La2InGaC2O2 (#156)
functional: r2SCAN meta-GGA
V/N: 16.7 Å^3/atom

Ni4Au2CuAgPb8 (C2/m), at 3 GPa
functional: HISS
average DOS within approximately ±0.4 eV of the Fermi level: 0.384 states/eV per atom

Ta4VFe (#12)
functional: DFT (PBEsol)
lowest zone-center optical phonon frequency (negative if imaginary): 109.0 1/cm

Mn3Cr5Fe3Si5 (#160), (0001) biaxial strain, ε = +1.5%
functional: r2SCAN meta-GGA
remark: doubtful
DOS spin polarization near EF: 23.01 %
maximum local spin moment: 3.064 Bohr magnetons
energy difference ΔE with respect to the unstrained lattice: 41.43 meV atom⁻¹
⟨σ∥⟩ (tension positive): 1.139 GPa

AsS (arsenic monosulfide) (#15), under 1.5 GPa pressure
functional: r²SCAN0
calculated bandgap: 2.66 eV
expt.: AsS (realgar, P21/c) at ambient pressure: optical gap 2.4 eV (photoconductivity)

RhGe (Pnma)
functional: DFT (PBEsol)
formation energy from the elements: -0.59 eV per atom
expt.: formation enthalpy -113.8 kJ/mol (direct synthesis calorimetry)

Co2CuSi2 (#160)
functional: r2SCAN meta-GGA
remark: doubtful: it includes the strain energy of another functional's geometry
formation energy from the elements: -0.14 eV per atom

La2CCl2 (#164)
functional: r²SCAN+D3(BJ)
bulk modulus B0: 35 GPa

MgTaPtAu (#99)
functional: r2SCAN meta-GGA
V/N: 16.6 Å^3/atom

CsRbPdC2 (P3m1)
functional: MACE-MPA-0 (machine-learned potential)
V/N: 27.5 Å^3/atom

MnCo2Al3 (#123)
functional: MACE-MPA-0 (machine-learned potential)
remark: without LO-TO splitting
highest Γ-point phonon frequency: 354 1/cm

Ta6WPd (#139)
functional: r²SCAN+D3(BJ)-ATM
average DOS within approximately ±0.2 eV of the Fermi level: 0.539 states/eV per atom

Ba3CaRu2Se9 (#164)
functional: OFR2
formation energy from the elements: -1.03 eV per atom

In4Ga3N6Sb (#160)
functional: r²SCAN+SOC
remark: doubtful: it includes the strain energy of another functional's geometry
formation energy from the elements: -0.07 eV per atom

Hf4Pt4TlInSb2 (I-4)
functional: PET-OMat-S (machine-learned potential)
remark: without LO-TO splitting
highest Γ-point phonon frequency: 185 1/cm

GaCl3 (P21/c), at 8 GPa
functional: rev-vdW-DF2
me*: 0.62 m_e

BaZn2As2 (#164), (0001) biaxial strain, ε = +2%
functional: r²SCAN-L
median photon energy of the optical transitions: 3.172 eV
energy difference ΔE with respect to the unstrained lattice: 3.795 meV atom⁻¹
⟨σ∥⟩ (tension positive): 1.943 GPa

CaHfNb2O8 (#119)
functional: DD-r²SCANH
calculated bandgap: 5.93 eV

HP1-silicon disulfide (#14), strained +3.6% in shear between [010] and [100]
functional: HSE06+D3
average nearest-neighbor distance ⟨dNN⟩: 2.123 Å
smallest first-neighbour distance of silicon: 2.120 Å
longest center-to-vertex distance in the Si coordination polyhedron: 2.132 Å

AgLi2AsTe4 (I-42m)
functional: r2SCAN meta-GGA
formation energy from the elements: -0.39 eV per atom

Y2TiLi6 (#191)
functional: DFT (PBEsol)
density: 2.294 g cm⁻³
average nearest-neighbor distance ⟨dNN⟩: 2.850 Å
unit-cell parameter a: 8.555 Å
unit-cell parameter c: 3.053 Å
average nearest-neighbor distance at the 11-coordinate Li site: 3.098 Å

CO2 (Pbcn), -2.25% biaxial strain in the (100) plane
functional: HSE06+D3
remark: without LO-TO splitting
highest Γ-point phonon frequency: 2470 1/cm
expt.: CO2 (alpha-CO2 (cubic), Pa-3): highest zone-centre phonon 2344 cm⁻¹ (film, 65 K, infrared transmission spectroscopy)

CoPt2Cu2Al (Fmm2), at 6 GPa
functional: EAM (force field)
remark: doubtful: it relaxed to a cell whose proportions differ from the given one's by over 8%
V/N: 12.9 Å^3/atom

wurtzite boron phosphide, strained +4.5% in shear between [1-100] and [11-20]
functional: DFT (PBEsol)
hole effective mass (harmonic mean over directions): 0.358 m_e
energy difference ΔE with respect to the unstrained lattice: 12.77 meV atom⁻¹
shearing stress (τ): 7.869 GPa

Nb2VNi (#40), -1.6% uniaxial deformation along [010]
functional: HSE06 hybrid DFT
calculated bandgap: 0.00 eV

Co2B (I4/mcm), +0.5% uniaxial strain along [110]
functional: SOGGA11
net spin moment: 0.66 μB/atom
expt.: Co2B (I4/mcm): net moment 0.54 μB/atom (at a low temperature, by magnetometry, on a single crystal)

Hg2Zn3S5 (R3m), -1% uniaxial strain along [1-100]
functional: HSE06 hybrid DFT
V/N: 22.2 Å^3/atom

FeS6F2 (P-1), spins ferromagnetic
functional: rev-vdW-DF2
formation energy from the elements: -0.61 eV per atom

ordered Sr0.75Ca0.25O (#65)
functional: rigid-ion Morse (force field)
remark: without LO-TO splitting
highest Γ-point phonon frequency: 503 1/cm

Co2PtMn (Pmmm)
functional: PBEsol+SOC
remark: not the ground state
net spin moment: 0.81 μB/atom

CaInZnSi2 (#119)
functional: HISS
lowest zone-center optical phonon frequency (negative if imaginary): 78.57 1/cm

TmAgTe2 (#166)
functional: HSEsol
calculated bandgap: 0.00 eV